Relaxed structures from a DFT study of interstitial H in AlP (F-43m)

They can include metastable forms, forms that only their symmetry keeps from distorting, and reference structures, such as a clean host or a free molecule. Many lattices were held, and may come from another functional.

A supercell with the defect (32 Al, 1 H and 32 P atoms, charge -1), relaxed in r2SCAN:
65
Lattice="0 10.945 0 -10.945 0 0 0 0 10.945" pbc="T T T"
Al -5.455 0.008 0.001
Al -2.755 2.748 0.006
Al -5.513 5.435 0.018
Al -0.017 5.534 0.017
Al -2.746 8.211 0.007
P -6.922 4.016 1.286
P -9.604 1.355 1.428
P -4.106 1.374 1.383
P -1.368 4.117 1.369
P -4.121 6.826 1.364
P -9.57 6.86 1.389
P -6.839 9.587 1.369
P -1.361 9.574 1.362
Al -5.502 2.762 2.704
Al -8.188 5.435 2.693
Al -2.743 5.476 2.743
Al -5.473 8.205 2.733
Al -0.006 8.211 2.746
Al -2.73 10.941 2.731
Al -8.205 0.008 2.75
Al -0.006 2.748 2.755
P -6.825 1.374 4.102
P -1.383 1.374 4.106
P -9.576 4.122 4.104
P -4.103 4.094 4.104
P -6.844 6.826 4.087
P -1.363 6.826 4.121
P -9.576 9.575 4.104
P -4.104 9.573 4.104
Al -0.001 0.007 5.456
Al -8.199 2.748 5.451
Al -2.703 2.762 5.503
Al -0.018 5.435 5.514
Al -5.462 5.476 5.463
Al -8.199 8.211 5.46
Al -2.732 8.205 5.474
Al -5.475 10.941 5.476
P -9.548 1.355 6.779
P -4.102 1.374 6.825
P -6.839 4.117 6.84
P -4.087 6.826 6.845
P -9.583 6.86 6.82
P -6.846 9.574 6.847
P -1.369 9.587 6.839
P -1.285 4.015 6.923
Al -8.227 0.041 8.228
Al -2.75 0.007 8.205
Al -5.451 2.748 8.2
Al -2.692 5.435 8.188
Al -8.188 5.534 8.189
Al -10.942 8.215 8.209
Al -5.459 8.211 8.2
Al -10.729 2.578 8.422
P -6.779 1.355 9.549
P -1.428 1.355 9.604
H -9.576 1.58 9.576
P -4.104 4.122 9.577
P -9.576 4.273 9.577
P -6.819 6.86 9.583
P -1.388 6.86 9.57
P -9.576 9.571 9.577
P -4.104 9.575 9.577
Al -8.419 2.581 10.732
Al -10.924 0.04 10.924
Al -8.209 8.215 10.942

A supercell with the defect (108 Al, 1 H and 108 P atoms, charge -1), relaxed in r2SCAN:
217
Lattice="0 16.4175 0 -16.4175 0 0 0 0 16.4175" pbc="T T T"
Al -10.927 0 0.001
Al -5.471 0.002 0.001
Al -2.754 2.745 0.008
Al -10.989 5.43 0.019
Al -0.018 5.53 0.018
Al -13.681 8.211 0
Al -8.219 8.199 0.002
Al -10.944 10.948 0
Al -5.477 10.945 0.002
Al 0 10.949 0
Al -8.206 13.681 -0.001
Al -2.729 13.689 0.008
P -12.4 4.016 1.282
P -15.073 1.355 1.432
P -9.574 1.373 1.375
P -4.111 1.369 1.38
P -6.842 4.106 1.368
P -1.368 4.113 1.368
P -9.594 6.824 1.36
P -4.107 6.845 1.37
P -15.044 6.86 1.389
P -12.311 9.58 1.37
P -6.847 9.572 1.368
P -1.37 9.58 1.37
P -15.049 12.315 1.371
P -9.576 12.316 1.37
P -4.107 12.312 1.368
P -12.314 15.056 1.367
P -6.841 15.05 1.37
P -1.352 15.06 1.352
Al -8.21 0.006 2.737
Al -5.477 2.738 2.74
Al -10.987 2.758 2.693
Al -13.663 5.431 2.692
Al -8.219 5.47 2.733
Al -2.736 5.475 2.736
Al -16.415 8.219 2.746
Al -10.948 8.198 2.732
Al -5.476 8.208 2.738
Al -13.681 10.948 2.736
Al -8.212 10.944 2.736
Al -2.738 10.947 2.738
Al -10.948 13.688 2.733
Al -5.472 13.682 2.736
Al -0.008 13.689 2.73
Al -2.726 16.41 2.726
Al -13.68 0.001 2.752
Al -0.008 2.745 2.754
P -12.306 1.373 4.106
P -6.842 1.369 4.109
P -1.38 1.369 4.112
P -15.048 4.114 4.107
P -9.592 4.097 4.089
P -4.106 4.108 4.106
P -12.321 6.824 4.087
P -6.845 6.837 4.103
P -1.37 6.845 4.107
P -15.047 9.584 4.111
P -9.58 9.572 4.101
P -4.106 9.576 4.106
P -12.311 12.316 4.104
P -6.842 12.312 4.104
P -1.368 12.312 4.107
P -15.051 15.042 4.11
P -9.576 15.05 4.105
P -4.103 15.05 4.104
Al -10.944 0.006 5.471
Al -5.472 0.001 5.472
Al -0.001 0.002 5.471
Al -13.683 2.737 5.468
Al -8.216 2.741 5.465
Al -2.74 2.738 5.477
Al -16.415 5.475 5.473
Al -10.948 5.47 5.462
Al -5.474 5.473 5.474
Al -13.679 8.199 5.461
Al -8.21 8.207 5.471
Al -2.738 8.208 5.477
Al -10.945 10.943 5.469
Al -5.473 10.945 5.473
Al -0.002 10.945 5.478
Al -13.682 13.681 5.474
Al -8.209 13.682 5.471
Al -2.736 13.682 5.472
P -15.049 1.369 6.84
P -9.572 1.369 6.839
P -4.108 1.369 6.842
P -12.313 4.106 6.839
P -6.84 4.103 6.841
P -1.368 4.106 6.842
P -15.049 6.845 6.841
P -9.578 6.837 6.836
P -4.103 6.837 6.845
P -12.313 9.572 6.834
P -6.84 9.575 6.841
P -1.368 9.572 6.848
P -15.049 12.312 6.84
P -9.576 12.311 6.839
P -4.104 12.312 6.842
P -6.84 15.048 6.84
P -12.311 15.05 6.839
P -1.37 15.05 6.842
Al -13.679 0.002 8.209
Al -8.209 0.001 8.209
Al -2.737 0.006 8.21
Al -16.415 2.737 8.213
Al -10.941 2.738 8.204
Al -5.464 2.741 8.216
Al -13.683 5.475 8.208
Al -8.207 5.473 8.207
Al -2.733 5.47 8.219
Al -10.943 8.207 8.205
Al -5.471 8.207 8.21
Al -0.002 8.199 8.22
Al -13.679 10.945 8.203
Al -8.208 10.945 8.208
Al -2.736 10.944 8.212
Al -10.944 13.682 8.208
Al -5.471 13.682 8.209
Al 0.002 13.681 8.206
P -12.301 1.368 9.569
P -6.838 1.369 9.572
P -1.375 1.373 9.575
P -15.051 4.114 9.575
P -9.575 4.108 9.575
P -4.089 4.097 9.592
P -12.311 6.844 9.574
P -6.836 6.837 9.578
P -1.36 6.824 9.594
P -15.051 9.584 9.57
P -9.575 9.575 9.575
P -4.101 9.572 9.58
P -12.312 12.312 9.574
P -6.839 12.311 9.577
P -1.37 12.316 9.577
P -15.046 15.042 9.57
P -9.577 15.05 9.577
P -4.104 15.05 9.576
Al -5.47 0.006 10.944
Al 0 0 10.927
Al -13.672 2.744 10.926
Al -8.204 2.738 10.941
Al -10.945 5.474 10.946
Al -5.462 5.47 10.948
Al -13.683 8.218 10.936
Al -8.204 8.207 10.943
Al -2.732 8.198 10.948
Al -10.943 10.947 10.943
Al -5.469 10.943 10.945
Al 0 10.948 10.944
Al -8.208 13.682 10.944
Al -2.733 13.688 10.948
Al -2.693 2.758 10.987
Al -0.018 5.43 10.989
Al -13.672 13.689 10.951
Al -10.954 16.409 10.954
P -15.026 1.353 12.248
P -9.569 1.368 12.301
P -4.106 1.373 12.306
P -12.313 4.112 12.314
P -6.839 4.106 12.313
P -9.574 6.844 12.312
P -4.087 6.824 12.321
P -15.054 6.859 12.293
P -12.311 9.58 12.311
P -6.833 9.572 12.313
P -1.37 9.58 12.311
P -15.049 12.314 12.309
P -9.574 12.312 12.312
P -4.104 12.316 12.311
P -12.329 15.059 12.329
P -6.839 15.05 12.311
P -1.367 15.056 12.314
P -1.282 4.016 12.4
Al -8.209 0.002 13.68
Al -2.752 0.001 13.68
Al -13.713 0.052 13.713
Al -10.926 2.744 13.673
Al -5.468 2.737 13.683
Al -2.692 5.431 13.663
Al -13.664 5.528 13.664
Al -8.208 5.475 13.683
Al -10.936 8.218 13.683
Al -5.461 8.199 13.679
Al 0 8.211 13.681
Al -13.68 10.949 13.681
Al -8.203 10.945 13.679
Al -2.736 10.948 13.681
Al -16.415 13.683 13.683
Al -10.951 13.689 13.672
Al -5.474 13.681 13.682
Al -16.208 2.578 13.889
P -12.248 1.353 15.026
P -6.84 1.369 15.049
H -15.045 1.565 15.045
P -4.106 4.114 15.048
P -6.841 6.845 15.049
P -1.389 6.86 15.045
P -15.049 9.581 15.049
P -4.111 9.584 15.048
P -12.309 12.314 15.049
P -6.84 12.312 15.049
P -1.371 12.315 15.049
P -15.049 15.036 15.049
P -9.57 15.042 15.047
P -1.432 1.355 15.073
P -9.575 4.114 15.051
P -15.05 4.266 15.05
P -12.292 6.859 15.054
P -9.57 9.584 15.051
P -4.11 15.042 15.052
Al -13.889 2.578 16.208
Al -16.385 0.051 16.386
Al -8.212 2.737 16.415
Al -5.473 5.475 16.415
Al -2.745 8.219 16.415
Al -13.683 13.683 16.415

A supercell with the defect (32 Al, 1 H and 32 P atoms, charge -1), relaxed in HSE06 with r2SCAN's correction to the forces for the k-mesh:
65
Lattice="0 10.9393 0 -10.9393 0 0 0 0 10.9393" pbc="T T T"
Al -5.452 0.006 0.003
Al -2.756 2.748 0.007
Al -5.51 5.435 0.02
Al -0.017 5.526 0.017
Al -2.741 8.21 0.009
P -6.918 4.016 1.288
P -9.596 1.357 1.431
P -4.105 1.373 1.384
P -1.369 4.113 1.369
P -4.118 6.824 1.364
P -9.567 6.854 1.388
P -6.836 9.58 1.369
P -1.355 9.578 1.355
Al -5.499 2.761 2.704
Al -8.184 5.435 2.694
Al -2.742 5.474 2.742
Al -5.471 8.201 2.733
Al -0.009 8.21 2.741
Al -2.727 10.934 2.727
Al -8.201 0.006 2.752
Al -0.007 2.748 2.756
P -6.822 1.373 4.101
P -1.384 1.373 4.105
P -9.572 4.122 4.103
P -4.103 4.093 4.103
P -6.842 6.824 4.088
P -1.364 6.824 4.118
P -9.572 9.567 4.103
P -4.103 9.57 4.103
Al -8.196 2.748 5.447
Al -0.003 0.006 5.452
Al -2.704 2.761 5.499
Al -0.02 5.435 5.51
Al -5.461 5.474 5.461
Al -8.195 8.21 5.463
Al -2.733 8.201 5.471
Al -5.476 10.934 5.476
P -9.549 1.357 6.774
P -4.101 1.373 6.822
P -6.836 4.113 6.836
P -4.088 6.824 6.842
P -9.578 6.854 6.818
P -1.369 9.58 6.836
P -1.288 4.016 6.918
P -6.851 9.578 6.851
Al -2.752 0.006 8.201
Al -8.237 0.054 8.237
Al -5.447 2.748 8.196
Al -2.694 5.435 8.184
Al -8.187 5.526 8.187
Al -10.938 8.208 8.205
Al -5.463 8.21 8.195
Al -10.738 2.58 8.404
P -6.774 1.357 9.549
P -1.431 1.357 9.596
H -9.572 1.541 9.572
P -4.103 4.122 9.572
P -9.572 4.254 9.572
P -6.818 6.854 9.578
P -1.388 6.854 9.567
P -9.572 9.56 9.572
P -4.103 9.567 9.572
Al -8.404 2.58 10.738
Al -10.906 0.054 10.906
Al -8.205 8.208 10.938

A supercell with the defect (32 Al, 1 H and 32 P atoms, charge -1), relaxed in PBEsol with r2SCAN's correction to the forces for the k-mesh:
65
Lattice="0 10.9427 0 -10.9427 0 0 0 0 10.9427" pbc="T T T"
Al -5.468 0 0.002
Al -2.787 2.753 0.017
Al -5.475 5.476 0.011
Al -0.01 5.493 0.009
Al -8.205 8.185 0.006
Al -2.69 8.255 0.022
P -6.858 4.078 1.337
P -1.261 9.676 1.266
P -4.117 1.361 1.39
P -1.376 4.102 1.372
P -9.58 6.839 1.387
P -4.086 6.857 1.359
P -6.847 9.573 1.373
P -9.562 1.39 1.455
Al -5.481 2.75 2.735
Al -8.194 5.459 2.723
Al -2.737 5.483 2.74
Al -5.461 8.209 2.734
Al -0.023 8.248 2.696
Al -2.689 10.922 2.688
Al -0.011 2.747 2.768
Al -8.204 10.937 2.765
P -6.83 1.37 4.11
P -1.389 1.366 4.108
P -9.576 4.122 4.11
P -4.093 4.101 4.112
P -6.835 6.838 4.1
P -1.355 6.847 4.096
P -9.581 9.557 4.107
P -4.084 9.583 4.084
Al -8.209 2.74 5.46
Al -2.707 2.756 5.504
Al -5.466 5.472 5.47
Al -0.02 5.453 5.492
Al -8.195 8.213 5.477
Al -2.735 8.203 5.46
Al -5.47 10.933 5.464
Al -0.009 10.937 5.455
P -9.569 1.35 6.79
P -4.117 1.374 6.821
P -6.844 4.106 6.841
P -9.578 6.837 6.823
P -4.091 6.829 6.841
P -1.377 9.573 6.842
P -1.292 4.037 6.906
P -6.847 9.592 6.854
Al -8.258 0.034 8.248
Al -5.468 2.737 8.209
Al -2.704 5.44 8.188
Al -8.207 5.492 8.204
Al -5.474 8.205 8.195
Al -0.009 8.182 8.199
Al -2.786 10.929 8.192
Al -10.825 2.585 8.364
H -9.712 1.358 9.621
P -6.818 1.364 9.574
P -1.506 1.377 9.569
P -4.116 4.125 9.571
P -9.57 4.165 9.59
P -6.829 6.839 9.576
P -1.388 6.838 9.577
P -9.558 9.501 9.552
P -4.116 9.555 9.583
Al -10.757 0.218 10.732
Al -8.281 2.677 10.892

A supercell with the defect (32 Al, 1 H and 32 P atoms, charge -1), relaxed in PBEsol with r2SCAN's correction to the forces for the k-mesh:
65
Lattice="0 10.9427 0 -10.9427 0 0 0 0 10.9427" pbc="T T T"
Al -5.45 0.003 0.005
Al -2.76 2.75 0.007
Al -5.509 5.439 0.021
Al -0.016 5.523 0.016
Al -8.206 8.205 0
Al -2.736 8.216 0.011
P -6.92 4.017 1.288
P -1.342 9.594 1.342
P -9.592 1.361 1.437
P -4.105 1.373 1.386
P -1.37 4.113 1.37
P -4.117 6.829 1.364
P -9.57 6.852 1.388
P -6.838 9.582 1.37
Al -5.499 2.761 2.707
Al -8.185 5.439 2.697
Al -2.743 5.477 2.743
Al -5.471 8.205 2.735
Al -0.011 8.216 2.736
Al -2.724 10.934 2.724
Al -8.201 0.003 2.756
Al -0.007 2.75 2.76
P -6.822 1.373 4.103
P -1.386 1.373 4.105
P -9.575 4.127 4.104
P -4.104 4.095 4.104
P -6.844 6.829 4.091
P -1.364 6.829 4.117
P -9.575 9.567 4.104
P -4.104 9.575 4.104
Al -0.005 0.003 5.45
Al -8.199 2.75 5.446
Al -2.707 2.761 5.499
Al -0.021 5.439 5.509
Al -5.463 5.477 5.463
Al -8.195 8.216 5.47
Al -2.735 8.205 5.471
Al -5.482 10.934 5.482
P -9.558 1.361 6.771
P -4.103 1.373 6.822
P -6.838 4.113 6.838
P -4.091 6.829 6.844
P -9.581 6.852 6.82
P -1.37 9.582 6.838
P -1.288 4.017 6.92
P -6.866 9.594 6.866
Al -2.756 0.003 8.201
Al -5.446 2.75 8.199
Al -2.697 5.439 8.185
Al -8.19 5.523 8.19
Al -5.47 8.216 8.195
Al 0 8.205 8.206
Al -8.26 0.072 8.26
Al -10.762 2.59 8.387
P -6.771 1.361 9.558
P -1.437 1.361 9.592
H -9.575 1.493 9.575
P -4.104 4.127 9.575
P -9.575 4.239 9.575
P -6.82 6.852 9.581
P -1.388 6.852 9.57
P -9.575 9.551 9.575
P -4.104 9.567 9.575
Al -8.387 2.59 10.762
Al -10.889 0.072 10.889
